Computed values

Crystal & Space group & System & Functional & Remark & Result & experimental value \\
\hline
CuPt-ordered Ga2AsSb & R3m & - & LDA & - & crystallographic density D$_{x}$ 5.595 g cm⁻³; mean nearest-neighbor separation 2.481 Å; a 4.131 Å; c-axis length 20.26 Å; mean interatomic distance between gallium and its 4 nearest neighbouring atoms 2.532 Å & - \\
WSTe & - & sheet, two layers, turned 180°, S over Te & HSE06@PBE & doubtful: the smearing may have much effect on the result & calculated smallest direct gap 1.123 eV & - \\
VTeSe & - & isolated sheet, double layer, 180° relative rotation, Se facing a hollow of the other layer & PBE+D3(BJ) & doubtful & density of states N(E) averaged over approximately E$_{F}$ ± 0.2 eV 0.352 states/eV per atom; spin polarization near the Fermi level -30.34 % & - \\
TiMoSiGe & P3m1 & 1 + 1 superlattice & WC & - & density of states N(E) averaged over approximately E$_{F}$ ± 0.4 eV 0.597 states/eV per atom & - \\
zirconium carbide ZrC & P6$_{3}$/mmc & - & TPSS & - & V/N 13.0 Å^3/atom & ZrC (Fm-3m): volume 12.98 Å³/atom (298 K, diffraction) \\
Co$_{2}$GeSi & Pmn2$_{1}$ & - & PBE & - & total magnetic moment per atom 0.16 μB/atom & - \\
VO$_{2}$(R) & - & - & LDA & doubtful: it includes the strain energy of another functional's geometry & E$_{form}$ -2.74 eV atom⁻¹ & formation enthalpy -713 kJ/mol (tetragonal) \\
gallium aluminum nitride GaAlN$_{2}$ & I$\bar{4}$2d & - & PBE0@PBE & - & calculated E$_{g}$ 4.64 eV & - \\
Cu3TeSe & Pmm2 & 3 + 3 superlattice & r2SCAN & - & calculated E$_{g}$ 0.00 eV & - \\
WMoS$_{2}$Se$_{2}$ & P3m1 & - & LDA & - & effective mass of electrons 0.50 mₑ & - \\
HfZrSnSiO$_{8}$ & I$\bar{4}$m2 & 1/1 superlattice & PBE & - & m$_{h}$* (harmonic average over directions) 3.593 mₑ & - \\
niobium sulfide NbS$_{2}$ & - & isolated sheet & r2SCAN+rVV10 & - & E$_{form}$ -1.20 eV atom⁻¹ & - \\
InGaSeTe & - & sheet, two layers, turned 180°, Se over In & HSE06@PBE & doubtful & CBM depth below vacuum 4.34 eV & - \\
IrNi$_{3}$ intermetallic & R$\bar{3}$m & - & LDA & - & density of states N(E) averaged over approximately E$_{F}$ ± 0.4 eV 1.633 states/eV per atom; spin polarization near the Fermi level -37.91 %; largest local magnetic moment (spin contribution) 0.671 μ_B & - \\
FeCoPtNi intermetallic & Pmmm & - & EAM (force field) & - & V/N 11.7 Å^3/atom & - \\
SbGaSe$_{2}$S & - & isolated sheet, bilayer, parallel stacking, Se over S & HSEsol & doubtful & CBM depth below vacuum 4.73 eV & - \\
Cd$_{2}$AsI & - & isolated sheet, double layer, 180° relative rotation, I facing a hollow of the other layer & HSE06@PBE & doubtful & CBM depth below vacuum 3.84 eV & - \\
cobalt iron silicide Co$_{2}$FeSi & Fm$\bar{3}$m & - & LDA & - & largest local magnetic moment (spin contribution) 2.618 μ_B & ordered moment 2.6 μB (L2_1 full Heusler, for Fe, 300 K, XMCD at L2) \\
RuFe$_{2}$ intermetallic & Fmmm & - & PBE & - & calculated E$_{g}$ 0.00 eV & - \\
Ge$_{2}$SbScSe$_{5}$ & - & isolated sheet & rev-vdW-DF2 & - & a 3.965 Å; mean nearest-neighbor separation 2.759 Å; vertical distance between the top and bottom atoms 13.14 Å & - \\
Ru$_{2}$Cu intermetallic & P$\bar{3}$m1 & - & r2SCAN & doubtful: it includes the strain energy of another functional's geometry & E$_{form}$ 0.21 eV atom⁻¹ & - \\
L10 NiPd & - & 1/1 superlattice & revPBE & - & total magnetic moment per atom 0.53 μB/atom & - \\
MgCdTe2 & P-4m2 & - & rSCAN & - & m$_{h}$* (harmonic average over directions) 0.332 mₑ & - \\
manganese bismuth telluride MnBi$_{2}$Te$_{4}$ & - & isolated sheet, bilayer, parallel stacking, Te over Bi & PBE+D3(BJ) & - & CBM depth below vacuum 4.06 eV & - \\
AgGaSeS & I2$_{1}$2$_{1}$2$_{1}$ & 1/1 superlattice & PET-MAD-S 1.6 (machine-learned potential) & - & V/N 23.1 Å^3/atom & - \\
CsCl-type KCl & - & - & GW (G0W0@PBE) & - & calculated E$_{g}$ 7.50 eV & KCl (phase not stated): band gap 8.5 eV (77 K) \\
scandium indium nitride ScInN$_{2}$ & P3m1 & 4/4 superlattice & revPBE & - & calculated E$_{g}$ 0.63 eV & - \\
hafnium selenide HfSe$_{2}$ & - & isolated sheet, 180°-twisted bilayer, Se-on-Hf stacking & PBE+D3(BJ) & doubtful & ionization potential 5.48 eV & - \\
cobalt oxide CoO$_{2}$ & - & isolated sheet, two monolayers in the same orientation, oxygen above oxygen & LDA+U & - & ionization potential 8.54 eV & - \\
Al₂GaInP₄ & P4̄m2 & (1+1) SL & GFN1-xTB (tight binding) & - & V/N 22.7 Å^3/atom & - \\
Ru2ZnGe & P4/mmm & - & r2SCAN & - & a 2.995 Å; c-axis length 6.026 Å; crystallographic density D$_{x}$ 10.45 g cm⁻³; mean nearest-neighbor separation 2.576 Å; mean interatomic distance between germanium and its 8 nearest neighbouring atoms 2.553 Å & - \\
CeYCu2Zn2P4 & Pm & 1 + 1 superlattice & PET-OMat-S (machine-learned potential) & - & V/N 18.2 Å^3/atom & - \\